Computed values

[DFT (PBEsol)] MgTaVO6 in Cm: calculated smallest direct gap = 2.416 eV
[optB88-vdW] Rh4NiAl5 in P4/mmm: electronic DOS in a window of about ±0.2 eV centered on the Fermi energy = 0.369 states/eV per atom
[DFT (r2SCAN)] MgIn2SnN4 in Pmm2: volume per atom = 14.1 Å³ per atom
[EAM (force field)] Co5Pt2 in C2/m (remark: without LO-TO splitting): highest-frequency Γ mode without LO–TO splitting = 261 cm-1
[r2SCAN+D3(BJ)] C8H4Br2O2 in C2/c: lattice parameter a = 17.16 angstrom, b = 3.844 angstrom, unit-cell parameter c = 13.85 angstrom, crystallographic density Dx = 2.345 g/cm3, mean NN distance = 1.282 angstrom, conventional unit cell angle β = 115.2 ° [experiment: a = 17.33, b = 3.9, c = 13.887 Å (single crystal, 200 K, single-crystal X-ray diffraction, on the paper's own axes)]
[DFT (PBEsol)] ordered Si0.5Ge0.25Sn0.25 in P2/m, +1.5% biaxial strain in the (010) plane: volume per atom = 24.5 Å³ per atom
[hybrid DFT (HSE06)] Ba2UCdO6 in Fm-3m: E_form = -2.82 eV atom⁻¹
[MACE-MPA-0 (machine-learned potential)] NbZrW2C4 in P-1: E_form = -0.28 eV atom⁻¹
[DFT (LDA)] Sr3Ca3As4P2 in P-62m (remark: doubtful: it includes the strain energy of another functional's geometry): E_form = -1.10 eV atom⁻¹
[hybrid DFT (HSE06)] Ir5Pd in P4/mmm: volume per atom = 14.1 Å³ per atom
[PET-OMat-S (machine-learned potential)] Y5AuIn4 in P4/mmm: E_form = -0.59 eV atom⁻¹
[mBEEF] Zr3IrCoNiAl3 in P-6: electronic DOS in a window of about ±0.4 eV centered on the Fermi energy = 0.502 states/eV per atom
[hybrid DFT (HSE06)] GaAl4BP6 in Cm: calculated E_gap = 1.84 eV
[PET-OMat-S (machine-learned potential)] Co3Pt3Cu in Cm: arithmetic mean of the Voigt and Reuss shear moduli = 78.65 GPa, aggregate Young's modulus Y (VRH) = 206.7 GPa, VRH Poisson's ratio = 0.314, polycrystalline longitudinal elastic wave velocity vl = 4.437 km/s, transverse acoustic velocity vT in polycrystalline form = 2.311 km/s, θD from elastic constants = 324.9 K
[DFT (r2SCAN)] FePtGa2 in P4/mmm (remark: doubtful: it relaxed to a cell whose proportions differ from the given one's by over 8%): volume per atom = 14.0 Å³ per atom
[vdW-DF2] RuPtNi2Ge2 in P4mm: electronic DOS in a window of about ±0.2 eV centered on the Fermi energy = 0.877 states/eV per atom, maximum spin magnetic moment on a single atom = 0.001 μ_B
[SCAN+rVV10] ScTiN in P-6m2, at 10 GPa: calculated E_gap = 0.00 eV
[r2SCAN-L] CsPbGeO3F in P-6m2: volume per atom = 21.2 Å³ per atom
[HISS] Hf5Fe4Al in P4/mmm: electronic DOS in a window of about ±0.2 eV centered on the Fermi energy = 0.271 states/eV per atom, maximum spin magnetic moment on a single atom = 1.668 μ_B
[DFT (r2SCAN)] Cd3SbCl3 in Pm: transverse acoustic velocity vT in polycrystalline form = 1.282 km/s, θD from elastic constants = 132.6 K
[DFT (r2SCAN)] Pd8SbP2 in C2/m, +1.5% biaxial strain in the (100) plane, other dimensions held: calculated E_gap = 0.00 eV
[hybrid DFT (HSE06)] PdSnSe4 in C2/m, started as P-1: calculated smallest direct gap = 0.905 eV
[DFT (LDA)] YIr2GeP in I4mm: electronic DOS in a window of about ±0.2 eV centered on the Fermi energy = 0.367 states/eV per atom
[DFT (r2SCAN)] W2P3 in C2/m, on the lattice of W2As3: mean NN distance = 2.429 angstrom, mean first-shell distance ⟨R⟩ for the P site = 2.566 angstrom